{"compound": "AlInSb₆Tl₄", "space_group": "Cm", "method": "DFT (PBEsol)", "density of states within about 0.4 eV of the Fermi level [states/eV per atom]": 0.132}
{"compound": "Ru2PtNi", "space_group": "P3m1", "system": "-1% biaxial strain in the (0001) plane", "method": "DFT (r2SCAN)", "mean Fermi velocity [10⁵ m/s]": 3.347, "energy relative to the unstrained cell [meV/atom]": 4.597, "mean in-plane stress, positive in tension [GPa]": -5.360}
{"compound": "ordered W₀.₅Mo₀.₅O₃", "system": "isolated sheet", "method": "DFT (PBE)", "remark": "doubtful", "electron affinity [eV]": 7.5}
{"compound": "ordered Sc₀.₅In₀.₅N", "space_group": "Pna2₁", "method": "rev-vdW-DF2", "computed smallest direct gap [eV]": 2.098}
{"compound": "CuCrO2", "space_group": "C2/m", "method": "LAK", "net moment [μB/atom]": 0.0}
{"compound": "α-AlF₃", "method": "DFT (PBE)", "computed smallest direct gap [eV]": 7.454, "experimental value": "band gap = 11.0 eV (approximate value)"}
{"compound": "Cl₆Cs₂GaLi", "space_group": "R-3m", "method": "DFT (PBE)", "volume [Å³/atom]": 28}
{"compound": "CsCl-type AlCo", "system": "+0.5% biaxial strain in the (001) plane", "method": "DFT (LDA)", "lowest optical phonon at the zone centre (negative if imaginary) [cm⁻¹]": 341.9}
{"compound": "ordered In₀.₂Ga₀.₈N", "space_group": "R3m", "method": "PET-OMat-S (machine-learned potential)", "energy of formation [eV/atom]": -0.4}
{"compound": "Al₃C₄Ta₂", "space_group": "P6₃/mmc", "system": "+2% biaxial strain in the (11-20) plane", "method": "DFT (r2SCAN)", "strain normal to the (11-20) plane [%]": -1.130}
{"compound": "HgSSeZn", "space_group": "P3m1", "method": "vdW-DF-C09", "computed band gap [eV]": 0.0}
{"compound": "Ge3TiO8", "space_group": "C2/m", "method": "rigid-ion Morse (force field)", "volume [Å³/atom]": 10}
{"compound": "Cl₁₆Ga₄Hg₁₁P₄", "space_group": "C2/m", "system": "+2% uniaxial strain along [001], other dimensions held", "method": "DFT (LDA)", "uniaxial stress, positive in tension [GPa]": 1.138}
{"compound": "Al₃Ga₃In₂N₈", "space_group": "Pm", "method": "DFT (LDA)", "remark": "doubtful: it includes the strain energy of another functional's geometry", "energy of formation [eV/atom]": -0.9}
{"compound": "alpha-Si₃Ta₅", "space_group": "I4/mcm", "system": "+0.5% biaxial strain in the (001) plane", "method": "SevenNet-l3i5 (machine-learned potential)", "volume [Å³/atom]": 16, "experimental value": "unstrained Si3Ta5 (I4/mcm): volume = 15.76 Å³/atom (diffraction)"}
{"compound": "Se₄Te₂Ti₃", "space_group": "P-3m1", "method": "rev-vdW-DF2", "density of states within about 0.2 eV of the Fermi level [states/eV per atom]": 0.402}
{"compound": "Fe₃Li₄NiO₈", "space_group": "R-3m", "method": "DFT (PBEsol)", "lattice constant a [Å]": 5.639, "lattice constant c [Å]": 14.07, "density [g/cm³]": 4.910, "mean distance to the nearest neighbour [Å]": 1.962}
{"compound": "Mo4Se5Te3", "space_group": "Pm", "system": "-1.5% biaxial strain in the (001) plane", "method": "r²SCAN+D3(BJ)-ATM", "remark": "without LO-TO splitting", "top optical phonon [cm-1]": 340}
{"compound": "Cd3AlGaSnO8", "space_group": "Cm", "system": "-1% biaxial strain in the (010) plane", "method": "SCAN", "remark": "doubtful", "hole mass (harmonic mean over directions) [m_e]": 2.547}
{"compound": "HfO₆Pb₂Sn", "space_group": "P4mm", "method": "DFT (PBE)", "mean electron mass [m_e]": 0.34}
{"compound": "C₃K₂La₂O₁₂Si", "space_group": "Pm", "system": "+2.25% biaxial strain in the (001) plane, other dimensions held", "method": "DFT (PBEsol)", "mean electron mass [m_e]": 0.93}
{"compound": "Hf2Ti3CN4", "space_group": "R3m", "method": "DFT (r2SCAN)", "density of states within about 0.2 eV of the Fermi level [states/eV per atom]": 0.361}
{"compound": "CoSe", "space_group": "P63/mmc", "method": "vdW-DF-C09", "volume [Å³/atom]": 15, "experimental value": "volume = 15.12 Å³/atom (diffraction)"}
{"compound": "tetragonal BiFeO₃", "system": "+0.8% biaxial strain in the (001) plane", "method": "rev-vdW-DF2", "remark": "doubtful", "hole mass (harmonic mean over directions) [m_e]": 2.324}
{"compound": "Mn6AuAlC2", "space_group": "P4/mmm", "method": "DFT (r2SCAN)", "density of states at the Fermi level [states/eV per atom]": 0.551, "spin polarisation near the Fermi level [%]": -10.45, "largest spin moment on one atom [μB]": 3.099}
{"compound": "KMgBi", "space_group": "P4/nmm", "method": "PET-OMAD-S (machine-learned potential)", "elastic constant C44 [GPa]": 9.80, "Poisson's ratio (Hill average)": 0.241, "longitudinal speed of sound in a polycrystal [km/s]": 2.825, "transverse speed of sound in a polycrystal [km/s]": 1.651, "elastic Debye temperature [K]": 170.1, "experimental value": "Debye temperature = 212 K (single crystal, calorimetric, T^3 term of heat capacity)"}
{"compound": "α-CsI₃Sn", "system": "+2% uniaxial strain along [001], other dimensions held", "method": "DFT (r2SCAN)", "mean distance to the nearest neighbour [Å]": 3.393, "shortest distance from Sn to its first shell of neighbours [Å]": 3.122, "longest distance from Sn to its first shell of neighbours [Å]": 3.184}
{"compound": "BiLiO₂", "space_group": "P4mm", "method": "r²SCAN+D4", "remark": "doubtful", "lowest optical phonon at the zone centre (negative if imaginary) [cm⁻¹]": 239.1}
{"compound": "AuSbTe₂", "space_group": "P3m1", "method": "DFT (LDA)", "density of states within about 0.2 eV of the Fermi level [states/eV per atom]": 0.355}
{"compound": "Te₂V", "system": "isolated sheet", "method": "hybrid DFT (HSE06)", "net moment [μB/atom]": 0.5}
{"compound": "BCT-OZn", "system": "-1% uniaxial strain along [001]", "method": "RPBE", "lowest optical phonon at the zone centre (negative if imaginary) [cm⁻¹]": 58.26}
{"compound": "ReSeO6", "space_group": "P6/mmm", "system": "at 3 GPa", "method": "DFT (LDA)", "remark": "doubtful", "density of states within about 0.4 eV of the Fermi level [states/eV per atom]": 0.204}